Crystal & Symmetry & System & Theory & Remark & Volume [Å³/atom] & experimental value \\
\hline
PtSi & #63 & - & r2SCAN-L & - & 16 & PtSi (Pnma): volume 14.95 Å³/atom (diffraction) \\
Pb$_{4}$ZnS$_{5}$ & #79 & - & LDA & - & 24 & - \\
purple plague (AuAl$_{2}$) & - & -1.5% biaxial strain in the (111) plane & SCAN & - & 18 & unstrained AuAl2 (Fm-3m): volume 18.00 Å³/atom (diffraction) \\
Ti$_{2}$Pd$_{3}$ & #12 & - & SG4 & - & 15 & Ti2Pd3 (Cmcm): volume 15.33 Å³/atom (diffraction) \\
AlB$_{4}$N$_{5}$ & #82 & +1.5% biaxial strain in the (001) plane & TM & - & 7 & - \\
K$_{2}$LiAgThO$_{4}$ & #8 & - & r2SCAN+D4 & - & 16 & - \\
Y$_{6}$Zn$_{3}$AlGa$_{2}$ & #71 & +3.6% uniaxial strain along [001] & HSE06 & - & 23 & - \\
Ni$_{2}$SnPbO$_{6}$ & #146 & - & PBEsol & - & 11 & - \\
K2HOCl & P21/m & +2% uniaxial strain along [001] & PBEsol+D3 & - & 20 & - \\
AuGaTe$_{2}$ & #122 & - & LDA & - & 29 & - \\
Cu$_{4}$SnSiS$_{6}$ & #8 & -3.6% biaxial strain in the (001) plane & LDA & - & 17 & - \\
Hg$_{2}$Zn$_{2}$TeS$_{3}$ & #8 & - & HSE06 & - & 25 & - \\
B$_{2}$Al$_{2}$PSb$_{2}$As & #5 & - & r2SCAN & - & 20 & - \\
TaVN$_{2}$ & #36 & - & PET-OMat-S (machine-learned potential) & - & 10 & - \\
Na$_{4}$BaAs$_{2}$ & #166 & - & r2SCAN & - & 27 & - \\
CSi7 & R3 & - & GFN1-xTB (tight binding) & doubtful: the cells may differ in a second way, such as a distortion that only some of them made, so their differences needn't come from the stated change & 17 & - \\
Ca$_{2}$Au$_{4}$ZnGaIn$_{2}$ & #21 & - & HSE06 & - & 22 & - \\
Li$_{3}$Ti$_{3}$Ir$_{3}$SnSi$_{2}$ & #44 & +0.75% biaxial strain in the (100) plane & r2SCAN+D3(BJ)-ATM+SOC & - & 14 & - \\
Rb$_{2}$LiYBr$_{6}$ elpasolite & - & - & HSE06 & - & 33 & - \\
HfZr$_{2}$MoN$_{4}$ & #156 & - & LDA & - & 11 & - \\
In$_{2}$Si$_{2}$O$_{7}$ & #12 & -1% uniaxial strain along [001] & r2SCAN+D3(BJ) & - & 12 & unstrained In2Si2O7 (C2/m): volume 11.89 Å³/atom (300 K, diffraction) \\
ζ′-Au$_{5}$Sn & - & +1.5% uniaxial strain along [0001] & HISS & - & 18 & unstrained Au5Sn (R32): volume 17.88 Å³/atom (diffraction) \\
Pt$_{2}$RhAl & #123 & - & r2SCAN+rVV10 & - & 14 & - \\
hexagonal-diamond Ge & P63/mmc & +2% uniaxial strain along [1-100] & MACE-MPA-0 (machine-learned potential) & - & 24 & unstrained Ge (Fd-3m): volume 22.64 Å³/atom (298 K, diffraction) \\
InGa$_{3}$P$_{2}$As$_{2}$ & #156 & - & r2SCAN & - & 23 & - \\
LaHfP2 & R-3m & - & HSE06 & - & 22 & - \\
In2Al2N3P & Cm & +1.5% uniaxial strain along [001] & AM05 & - & 15 & - \\
ZrTaSi & #139 & - & r2SCAN+D3(BJ)-ATM & - & 18 & - \\
SiSe2 & I-42d & - & r2SCAN+D3(BJ) & - & 25 & SiSe2 (Ibam): volume 28.28 Å³/atom (diffraction) \\
ordered In$_{0.75}$Al$_{0.25}$P & #121 & - & r2SCAN & - & 24 & - \\
Mn$_{4}$Fe$_{2}$AlPb & #139 & - & PBEsol & - & 13 & - \\
KZn4P2As & P4/mmm & - & PBEsol & - & 20 & - \\